Computed values

Within PBEsol, CdHgBe2S4 [P3m1] (-1.5% uniaxial strain along [0001]) is found to have a cell volume per atom of 19.1 A^3/atom. pseudobrookite Ti2MgO5 (biaxial ε∥ = -1%, (001) plane) was studied in PBE, where its cell volume per atom equals 11.5 A^3/atom. Measurements on unstrained Ti2MgO5 (Cmcm) find a volume of 11.37 Å³/atom (diffraction). Janus SnSSe [P3m1] (uniaxially strained by +1.2% along [11-20]) was studied in PBE+D3, where its cell volume per atom equals 25.1 A^3/atom. rocksalt TiN was studied in CHGNet 0.3.0 (machine-learned potential), where its cell volume per atom equals 9.6 A^3/atom. When it is measured, the volume is 9.51 Å³/atom (diffraction). Within PBE, Ti3HfSi4 [Pmmm] (biaxial ε∥ = +3%, (010) plane) is found to have a cell volume per atom of 15.6 A^3/atom. Within r2SCAN, Ru2NbTi [Fm-3m] is found to have a cell volume per atom of 15.1 A^3/atom. Within RPBE, NaCl-type LaP (biaxial ε∥ = +1.2%, (001) plane) is found to have a cell volume per atom of 29.0 A^3/atom. As measured, unstrained LaP (Fm-3m) has a volume of 27.34 Å³/atom (diffraction). Ga4P2AsSb [Pm] was studied in PBE, where its cell volume per atom equals 23.8 A^3/atom. Within r2SCAN, Sc2Ru3Ni3C2 [P-4m2] (-2% biaxial strain in the (001) plane) is found to have a cell volume per atom of 12.1 A^3/atom. Within PET-OMAD-S+D3(BJ) (machine-learned potential), Na2K2OI2 [I4/mmm] (biaxial ε∥ = +3.6%, (001) plane) is found to have a cell volume per atom of 29.7 A^3/atom. Al2GaNAs2 [Imm2] was studied in PET-OMAD-S (machine-learned potential), where its cell volume per atom equals 18.1 A^3/atom. Within SevenNet-l3i5 (machine-learned potential), HfWMo2N4 [C2/m] (+2% biaxial strain in the (001) plane) is found to have a cell volume per atom of 10.9 A^3/atom. Within r2SCAN, MoHf3C4 [Pm-3m] is found to have a cell volume per atom of 11.8 A^3/atom. thortveitite-type In2Si2O7 (uniaxially strained by +2.4% along [100]) was studied in PET-OMat-S (machine-learned potential), where its cell volume per atom equals 12.5 A^3/atom. Measurements on unstrained In2Si2O7 (C2/m) find a volume of 11.89 Å³/atom (300 K, diffraction). Within PET-MAD-S 1.6 (machine-learned potential), HfZr2Ta3N6 [Pmm2] (+1% biaxial strain in the (010) plane) is found to have a cell volume per atom of 11.5 A^3/atom. SiSn [P3m1] (-0.5% biaxial strain in the (0001) plane) was studied in GFN1-xTB (tight binding), where its cell volume per atom equals 27.2 A^3/atom. Al2PAs [R3m] was studied in PBE, where its cell volume per atom equals 22.2 A^3/atom. Ti3Al5 [Pmmm] (-1% uniaxial strain along [100]) was studied in PBEsol, where its cell volume per atom equals 15.6 A^3/atom. Ni3Pd3FeMn [P-4m2] (biaxial ε∥ = -1%, (001) plane) was studied in PET-OMat-S (machine-learned potential), where its cell volume per atom equals 13.0 A^3/atom. Within MACE-MPA-0 (machine-learned potential), cubic HgCsCl3 (uniaxially strained by +1.5% along [110]) is found to have a cell volume per atom of 31.8 A^3/atom. When unstrained HgCsCl3 (Pm-3m) is measured, the volume is 32.20 Å³/atom (diffraction). NiCs4O3 [P-1] was studied in PBE+U, where its cell volume per atom equals 27.2 A^3/atom. Within PBEsol, In3P2As [P3m1] is found to have a cell volume per atom of 26.3 A^3/atom. Within PBE, Zn2CdS3 [P3m1] (biaxial ε∥ = +2.4%, (0001) plane) is found to have a cell volume per atom of 22.8 A^3/atom. Within PBE, L12 FePd3 [Pm-3m] (+2.4% biaxial strain in the (110) plane) is found to have a cell volume per atom of 15.2 A^3/atom. Co4LuB [P6/mmm] (NSP calculation) was studied in PBEsol, where its cell volume per atom equals 11.4 A^3/atom. Within PBE+D3(BJ), H4MgZnO4 [C2/m] (uniaxially strained by -0.75% along [010]) is found to have a cell volume per atom of 8.0 A^3/atom. OsRe2B2 [P4/mbm] was studied in r2SCAN, where its cell volume per atom equals 11.0 A^3/atom. GaInAsSb [Pmm2] (at 3 GPa) was studied in PET-OMat-S (machine-learned potential), where its cell volume per atom equals 28.2 A^3/atom. Within PET-OMat-S (machine-learned potential), Hg3Mg3As2P [P-6] is found to have a cell volume per atom of 21.8 A^3/atom. BiCo3InS2 [R-3m] (biaxial ε∥ = +3%, (0001) plane) was studied in MACE-MPA-0 (machine-learned potential), where its cell volume per atom equals 17.3 A^3/atom. Within PET-OMat-S+D3(BJ) (machine-learned potential), AlGa4In3Te8 [P3m1] is found to have a cell volume per atom of 31.8 A^3/atom. TiZr2HfO8 [P-4m2] (at 16 GPa) was studied in PET-MAD-S 1.6 (machine-learned potential), where its cell volume per atom equals 10.1 A^3/atom.